Simulation summary

formula & space group & system & theory & computed energy band gap [eV] & measured \\
\hline
rhombohedral InSnSb (112̄0) surface & R3m & 4.2 Å film & HSE & 0.00 & - \\
hexagonal Ti₂Cu₃Si & P6₃/mmc & - & HSEsol & 0.00 & - \\
monoclinic NbSnSe₄ & C2/m & 2D form, 2 layers & optB88-vdW & 0.00 & - \\
tetragonal YFeGe (100) surface & I4/mmm & 6.0 Å film & HSE & 0.00 & - \\
tetragonal Fe₈Si (100) surface & I4/mmm & 10.9 Å film & HSE & 0.00 & - \\
rhombohedral RbLaS₂ & R3̄m & - & HSE & 3.52 & RbLaS2 (R-3m): optical gap = 3.84 eV (at room temperature, from photoluminescence excitation spectra, on an Eu-doped single crystal) \\
YPt₄Ge & - & (001) surface slab, about 14 Å thick (on the ordered crystal's own axes) & HSE & 0.00 & - \\
tetragonal IrRh₂Pt & P4/mmm & - & HSEsol+SOC & 0.00 & - \\
monoclinic Ga₃Al₂As₃Sb₂ (010) surface & Cm & 8.3 Å film & GGA-PBEsol & 0.77 & - \\
Mo3MnGa2C2 & P3m1 & (11-20) surface, 7.5 Å film & HSE & 0.00 & - \\
rhombohedral BaRhPd₂Ga₄ (112̄0) surface & R3̄m & 10.6 Å film & vdW-DF-cx & 0.00 & - \\
TiVC & R3m & (11-20) surface, 4.5 Å film & v2-sregTM & 0.00 & - \\
Mo3Co2NiSi3 & P3m1 & (11-20) surface, 3.8 Å film & GGA-PBEsol & 0.00 & - \\
tetragonal ScAgTe₂ (001) surface & P4̄2₁m & 13.7 Å film & HSE & 1.53 & - \\
monoclinic In₂SSe₂ & C2/m & 2D form, 1 layer & r2SCAN+D3(BJ) & 1.99 & - \\
trigonal NbMoN (112̄0) surface & P3m1 & 7.7 Å film & WC & 0.00 & - \\